Calculated properties

Calculations on ScIn₂N₃ [P3̄m1] with SOGGA yield an average electron effective mass of 0.16 m₀.
With PET-OMat-S (machine-learned potential), we obtain for TlMgGaCl₆ [P312] an elastic stiffness c44 of 6.85 GPa, a VRH Poisson's ratio of 0.313, a polycrystalline longitudinal elastic wave velocity v_l of 3.082 km s⁻¹, a transverse acoustic velocity v_T in polycrystalline form of 1.607 km s⁻¹ and a θ_D^el of 174.7 K.
Calculations on InPbSb₂ [R3̄m] with PET-OMat-S (machine-learned potential) yield a G_VRH of 14.52 GPa, a Young's modulus E in the Hill approximation of 39.84 GPa, an elastic stiffness c11 of 71.62 GPa, an elastic stiffness c12 of 37.24 GPa, an elastic stiffness c13 of 46.07 GPa and an elastic stiffness c33 of 64.64 GPa.
Calculations on KSrHgAs [F4̄3m] with DFT-PBEsol (remark: doubtful) yield an ε_s of 40.2.
Calculations on Zr₂VAl₃ [R3̄m] (+1.2% axial strain in the [0001] direction) with MS2 yield a calculated band gap of 0.00 eV.
With PET-OMat-S (machine-learned potential), we obtain for monoclinic Cu₂GeS₃ ((001) in-plane biaxial strain of -0.75%) a total energy per atom referenced to zero strain of 0.952 meV atom⁻¹ and an average in-plane stress (σ_xx + σ_yy)/2 (tensile > 0) of -1.097 GPa.
Calculations on BaSrPt2Ge6 [Amm2] with DFT-PBEsol yield a polycrystalline longitudinal elastic wave velocity v_l of 4.150 km s⁻¹, a transverse acoustic velocity v_T in polycrystalline form of 2.249 km s⁻¹ and a θ_D^el of 272.2 K.
With MACE-MPA-0 (machine-learned potential), we obtain for ε-Cu3Sn [Pmmn] (-1.2% biaxial strain in the (010) plane) a total energy per atom referenced to zero strain of 1.936 meV atom⁻¹ and an average in-plane stress (σ_xx + σ_yy)/2 (tensile > 0) of -1.788 GPa.
In experiments on unstrained CaFeOS (polar hexagonal layered, CaZnOS type, P63mc), the band gap is 1.43 eV (powder, diffuse reflectance UV-visible spectroscopy). With PBEsol+DMFT, we obtain for CaFeOS [P2₁] ((100) in-plane biaxial strain of +2.4%) a calculated band gap of 2.38 eV.
With PET-OMAD-S (machine-learned potential), we obtain for LaBi₂O₄Br [P4/mmm] (+1.6% axial strain in the [100] direction) a volume per atom of 18.4 A^3/atom.
With DFT-HSE06, we obtain for ScHf₄Ti [Amm2] ((100) in-plane biaxial strain of +2.4%) a volume per atom of 22.7 A^3/atom.
Calculations on BiSbTe₅ [Cm] with rev-vdW-DF2 yield an enthalpy of formation of 0.00 eV atom⁻¹.
With PET-OMAD-S (machine-learned potential), we obtain for K₂MgCdP₂ [P4̄m2] an elastic stiffness c44 of 15.34 GPa, a VRH Poisson's ratio of 0.230, a polycrystalline longitudinal elastic wave velocity v_l of 4.349 km s⁻¹, a transverse acoustic velocity v_T in polycrystalline form of 2.576 km s⁻¹ and a θ_D^el of 292.1 K.
With DFT-PBEsol, we obtain for InGaB2N4 [Amm2] (+3.6% uniaxial strain along [010]) a frequency of the lowest Γ-point optical mode (negative values denote imaginary frequencies) of -167.3 cm^-1, a mean high-frequency relative permittivity of 6.441 and a static refractive index n(0) averaged over directions of 2.538.
With AM05, we obtain for ScBa2TaO6 [Amm2] an enthalpy of formation of -3.29 eV atom⁻¹.
With rev-vdW-DF2, we obtain for Nb2WSi6 [C222] a calculated band gap of 0.00 eV.
Calculations on CaCo2GeP [I4mm] with r²SCAN+rVV10 yield a DOS near E_F (about ±0.2 eV) of 0.568 states/eV per atom.
With PET-OMAD-S+D3(BJ) (machine-learned potential), we obtain for ordered Sn₀.₅Ge₀.₅Se₂ [C2/m] ((100) in-plane biaxial strain of -0.75%) (remark: doubtful: it relaxed to a cell whose proportions differ from the given one's by over 8%) a volume per atom of 21.9 A^3/atom.
With PET-OMat-S (machine-learned potential), we obtain for AsNO [I2₁2₁2₁] an isotropic average of the lattice thermal conductivity tensor at 300 K of 24.19 W/(m K) and an average κ_L at 300 K (isotopically pure) of 24.21 W/(m K).
Measurements on unstrained WS2 (P63/mmc) find a band gap of 1.4 eV (indirect, bulk). With DD-PBE0, we obtain for 2H-WS₂ [P6₃/mmc] (sheared by +1.12% between the [112̄0] and [0001] axes) a calculated band gap of 1.55 eV.
With rVV10, we obtain for C [R3̄m] (+2.4% axial strain in the [0001] direction) a total energy per atom referenced to zero strain of 0.350 meV atom⁻¹ and a σ_uniaxial (tensile > 0) of 1.017 GPa.
Calculations on Sc₂InYN₄ [Cmmm] with rMS-RPBEl yield an enthalpy of formation of -1.15 eV atom⁻¹.
With WC, we obtain for Si₃C [R3m] a DOS near E_F (about ±0.2 eV) of 0.181 states/eV per atom and an average band velocity magnitude at E_F of 6.358 10⁵ m/s.
With LAK, we obtain for TiMoGeC₃ [P3m1] ((0001) in-plane biaxial strain of -1.6%) a DOS near E_F (about ±0.4 eV) of 0.172 states/eV per atom.
With DFT (LDA), we obtain for ordered Rb₀.₅K₂.₅P [P3m1] (remark: without LO-TO splitting) a highest optical phonon frequency at Γ of 177 cm^-1.
Calculations on Mg₂KInS₄ [I4̄2m] with HISS yield a calculated minimum direct band gap of 3.916 eV.
With DFT-r2SCAN, we obtain for Fe₆AlGaSi₄ [I4/mmm] (+3% axial strain in the [001] direction) (remark: without LO-TO splitting) a highest optical phonon frequency at Γ of 433 cm^-1.
When unstrained BeO (P63mc) is measured, the electronic permittivity is 2.9 (from n squared). When unstrained BeO (hexagonal, P63mc) is measured, the refractive index is 1.72 (at 589 nm). Calculations on α-BeO (ε = +2% along [11̄00], all other strain components zero) with DFT-PBEsol yield a frequency of the lowest Γ-point optical mode (negative values denote imaginary frequencies) of 322.9 cm^-1, a mean high-frequency relative permittivity of 3.135 and a static refractive index n(0) averaged over directions of 1.771.
Calculations on BaLuO₆I [P312] ((0001) in-plane biaxial strain of +3%, no out-of-plane cell relaxation) with DFT-r2SCAN (remark: doubtful: two programs disagree under PBEsol) yield a total energy per atom referenced to zero strain of 23.56 meV atom⁻¹.
With DFT-r2SCAN, we obtain for Ca₃Au₂ [P3̄m1] an enthalpy of formation of -0.69 eV atom⁻¹.
Calculations on ordered Cd₀.₅Mg₀.₅Te [P4/mmm] with DFT (LDA) yield a frequency of the lowest Γ-point optical mode (negative values denote imaginary frequencies) of 32.07 cm^-1.
With DFT-HSE06, we obtain for RbBaSb [P6₃/mmc] a calculated minimum direct band gap of 1.083 eV.